Computed values

In3Al2P3As2 [Cm], (010) surface, 6.1 Å film by PBEsol → electron affinity 4.8 eV
ordered GaSe<sub>0.75</sub>S<sub>0.25</sub> [Cm, no. 8], atomically thin sheet, layer count 1 by r2SCAN+D3(BJ) (remark: doubtful) → electron affinity 3.6 eV
ZrTiSeS2O3, sheet by HSEsol → electron affinity 4.2 eV
baddeleyite TiO<sub>2</sub>, (0 0 1) surface plane, film 4.9 angstroms in thickness by HSE06 → electron affinity 4.2 eV; vs experiment: TiO2 (rutile, P42/mnm): electron affinity = 3.9 eV (approximate)
AgCl [P63mc], (10-10) surface, 7.3 Å film by HSE06@PBE → electron affinity 4.4 eV; vs experiment: AgCl (Fm-3m): electron affinity = 3 eV
ordered Ge<sub>0.5</sub>Si<sub>0.5</sub>O<sub>2</sub> [P2<sub>1</sub>/c, no. 14], (0 1 0) surface plane, film 6.6 angstroms in thickness by PBEsol → electron affinity 5.6 eV
zircon-type HfSiO<sub>4</sub>, (1 1 0) surface plane, film 4.7 angstroms in thickness by LDA → electron affinity 4.0 eV
Bi<sub>3</sub>Sb<sub>3</sub>Se<sub>3</sub>Te<sub>5</sub>S, atomically thin sheet by PBEsol (remark: doubtful) → electron affinity 4.4 eV
ZrSn3Se8 [P-3m1], sheet, 2 layers by HSEsol → electron affinity 5.8 eV
PbO [P4/nmm, no. 129], atomically thin sheet, 4-layer-thick film by rVV10 → electron affinity 2.9 eV
ordered Li<sub>2</sub>Ge<sub>0.5</sub>Si<sub>0.5</sub>S<sub>3</sub> [Cm, no. 8], (0 1 0) surface plane, film 17.7 angstroms in thickness by PBE+D3 → electron affinity 3.7 eV
GeSi<sub>2</sub> [C2/m, no. 12], (1 0 0) surface plane, 17.5 Å film with H-terminated surfaces by PBEsol → electron affinity 3.8 eV
SrS, (001)-oriented film, about 12 Å thick, with magnesium in place of the outermost strontium by PBE0@PBE → electron affinity 3.7 eV
ordered Hf<sub>0.75</sub>Zr<sub>0.25</sub>S<sub>0.25</sub>Se<sub>1.75</sub> [Cm, no. 8], atomically thin sheet, layer count 1 by PBE+D3(BJ) → electron affinity 5.1 eV
WSSe [P-3m1, no. 164], atomically thin sheet, 2-layer-thick film by PBE → electron affinity 3.3 eV
Al2PAs [P3m1], (11-20) surface, 9.9 Å film by r2SCAN → electron affinity 3.8 eV
Tl3Cl2I [P-6m2], (11-20) surface, 4.6 Å film by PBE0@PBE → electron affinity 2.0 eV
RbKS3 [Cmc21], (100) surface, 11.0 Å film by r2SCAN → electron affinity 3.0 eV
4H-SnS<sub>2</sub>, atomically thin sheet, 4-layer-thick film by PBE0@PBE (remark: doubtful) → electron affinity 4.8 eV; vs experiment: SnS2 (P-3m1): electron affinity = 4.24 eV
Al<sub>2</sub>NP [R3m, no. 160], (11-20) surface plane, film 7.0 angstroms in thickness by PBE → electron affinity 3.9 eV
CdTe, (110)-oriented film, about 12 Å thick, with selenium in place of the outermost tellurium by HSE06@PBE → electron affinity 4.3 eV
α-V2O5 [Pmmn], (010) surface, 11.6 Å film by PBEsol → electron affinity 5.4 eV; vs experiment: V2O5 (Pmmn): electron affinity = 6.46 eV
Sn<sub>3</sub>SSe<sub>5</sub> [Cm, no. 8], atomically thin sheet, 4-layer-thick film by HSE06 (remark: doubtful) → electron affinity 5.0 eV
CdSiNSb [P3m1, no. 156], (11-20) surface plane, film 5.9 angstroms in thickness by PBEsol → electron affinity 4.1 eV
Ca<sub>3</sub>NAs [Pnma, no. 62], (0 0 1) surface plane, film 6.6 angstroms in thickness by PBEsol+D3 → electron affinity 0.4 eV
HfO2 [Pca21], (010) surface, 10.1 Å film by PBEsol → electron affinity 3.6 eV; vs experiment: HfO2 (phase not stated): electron affinity = 2.7 eV
hexagonal LaCl<sub>3</sub>, (0001) surface plane, film 4.4 angstroms in thickness by r2SCAN → electron affinity 3.4 eV
BeZnSe2 [P3m1], (11-20) surface, 3.9 Å film by HSE06@PBE → electron affinity 2.7 eV
BiSbTe<sub>3</sub> [R3m, no. 160], atomically thin sheet, layer count 1 by r2SCAN+rVV10 (remark: doubtful) → electron affinity 4.3 eV
In<sub>4</sub>AlGaSe<sub>6</sub>, atomically thin sheet by HSE06@PBE (remark: doubtful) → electron affinity 3.9 eV
B4 ZnO, (10-10) surface plane, film 11.2 angstroms in thickness by LDA+U → electron affinity 5.2 eV; vs experiment: electron affinity = 4.6 eV ((10-10) face)
Sn<sub>2</sub>GeS<sub>2</sub>Se<sub>4</sub>, neutral Sn<sub>Se</sub> defect (site 3 of 4) in a sheet, 27 atoms per supercell by LDA → electron affinity 5.1 eV